Computed values

| Compound | Space group | Case | measured | Method | Remark | Result |
|---|---|---|---|---|---|---|
| NiCu3Mg2 | P-3m1 | - | - | HSE06 hybrid DFT | - | calculated bandgap energy 0.00 eV |
| MgSb4O8 | P-1 | - | - | GGA-PBEsol | - | orientationally averaged effective hole mass (harmonic average) 1.557 mₑ; GH 36.16 GPa; E_Hill 94.01 GPa; isotropic Poisson ratio (VRH) 0.300; longitudinal sound velocity vl (polycrystalline) 4.700 km/s |
| Na2YBiO4 | P2/m | - | - | evGW0@PBEsol | - | calculated bandgap energy 3.43 eV |
| GaAlN2 | Cm | - | - | r2SCAN+SOC | - | atomic volume 10.9 Å³ per atom |
| PdSe2Br2Cl4 | P-1 | at 4 GPa | - | HSE06+D3 | - | calculated bandgap energy 2.29 eV |
| La5Ag | P4/mmm | (110)-plane biaxial strain: +3% | - | HSE06 hybrid DFT | - | density of states N(E) averaged over approximately EF ± 0.2 eV 1.407 states/eV per atom; strain-induced change in total energy 7.274 meV per atom; average in-plane stress (tensile positive) 1.045 GPa |
| Fr2SbIBr4 | I4mm | - | - | PET-MAD-S 1.6 (machine-learned potential) | - | E_form -1.44 eV/atom |
| Cu2CdGeS2Se2 | Fmm2 | - | - | r2SCAN meta-GGA | - | atomic volume 21.4 Å³ per atom |
| GeSi4C5 | P3m1 | - | - | GGA-PBEsol | - | bulk modulus K 215 GPa |
| IrPdNi2Si2 | P4mm | - | - | GGA-PBEsol | without LO-TO splitting | highest-frequency Γ mode without LO–TO splitting 445 cm-1 |
| Cs3KAu2As2 | Pm | - | - | HSE06 hybrid DFT | - | E_form -0.53 eV/atom |
| Y3CuSe6 | P-1 | - | - | DFT-LDA | - | atomic volume 23.3 Å³ per atom |
| W2TiMoSe8 | Pmm2 | +2.25% shear strain between [010] and [100] | - | r2SCAN+rVV10 | without LO-TO splitting | highest-frequency Γ mode without LO–TO splitting 333 cm-1 |
| Cs2PbZn2Se3S | Cm | - | - | r2SCAN meta-GGA | without LO-TO splitting | highest-frequency Γ mode without LO–TO splitting 244 cm-1 |
| TiV3C2N2 | I4/mmm | on the lattice of TiNb3C2N2 | - | HSE06 hybrid DFT | - | calculated bandgap energy 0.00 eV |
| BiGaO3 | Cm | - | - | DFT-LDA | doubtful | atomic volume 12.5 Å³ per atom |
| Cs2Ca2AsP | P4mm | - | - | DD-r2SCANH | - | calculated minimum vertical band gap 2.955 eV |
| SnSi3O8 | P1 | - | - | HSE06 hybrid DFT | doubtful: it includes the strain energy of another functional's geometry | alloy formation enthalpy from the I-4 parent compounds SnO2 and SiO2 12.61 meV per atom |
| CaZn4Te5 | I-4m2 | - | - | r2SCAN meta-GGA | - | atomic volume 31.3 Å³ per atom |
| ZrTiPd | P4/nmm | - | - | EAM (force field) | doubtful: it relaxed to a cell whose proportions differ from the given one's by over 8% | C44 66.34 GPa; isotropic Poisson ratio (VRH) 0.404; longitudinal sound velocity vl (polycrystalline) 4.858 km/s; speed of sound (shear waves, polycrystal) 1.954 km/s; Debye temperature from elastic constants 246.9 K |
| SiH3I | Pmn2_1 | - | SiH3I (P21/c): volume = 19.59 Å³/atom (diffraction) | rVV10 | - | atomic volume 19.1 Å³ per atom |
| antiperovskite Mn4N | Pm-3m | at 6 GPa | Mn4N (Pm-3m) at ambient pressure: volume = 11.57 Å³/atom (diffraction) | GGA-PBEsol | - | atomic volume 9.8 Å³ per atom |
| Al2IClBr4 | P1 | - | - | HSE06+D3(BJ) | without LO-TO splitting | highest-frequency Γ mode without LO–TO splitting 392 cm-1 |
| Ba4RhAsBrCl | P2/m | - | - | r2SCAN meta-GGA | - | highest Gamma-point phonon wavenumber of the calculated cell 152.8 cm-1; alloy formation enthalpy from the P2/m parent compounds Ba4RhAsBr2 and Ba4RhAsCl2 -1.879 meV per atom |
| Li2CaPbBr6 | R3 | - | - | LC-ωPBE+SOC | - | atomic volume 28.5 Å³ per atom |
| Sr4MgAg | P4/mmm | - | - | HSE06 hybrid DFT | - | calculated bandgap energy 0.00 eV |
| HfPtO4 | I41md | - | - | WC | - | calculated minimum vertical band gap 1.114 eV |
| In5AlN6 | Cmmm | - | - | r2SCAN meta-GGA | - | theoretical density 7.896 g/cm3; mean nearest-neighbour distance 2.215 Å; cell parameter a 4.582 Å; lattice constant b 13.74 Å; length of lattice vector c 4.576 Å; average distance from the In site to its 6 nearest neighbors 2.307 Å |
| Er2SbO2 | I4/mmm | lattice parameters set to La2SbO2 values | - | SevenNet-l3i5 (machine-learned potential) | without LO-TO splitting | highest-frequency Γ mode without LO–TO splitting 416 cm-1 |
| IrAl5 | Pmmm | (010)-plane biaxial strain: +0.8% | - | MS2 | - | density of states N(E) averaged over approximately EF ± 0.2 eV 0.356 states/eV per atom |
| HfSn3S3Se5 | P3m1 | - | - | r2SCAN+D3(BJ) | - | cell parameter a 3.750 Å; length of lattice vector c 24.48 Å; theoretical density 5.712 g/cm3; mean nearest-neighbour distance 2.636 Å; distance from tin to the closest atom in its first coordination shell 2.599 Å; longest center-to-vertex distance in the Sn coordination polyhedron 2.690 Å |
| CsIrTe2 | P6_3/mmc | - | - | r2SCAN meta-GGA | - | atomic volume 30.9 Å³ per atom |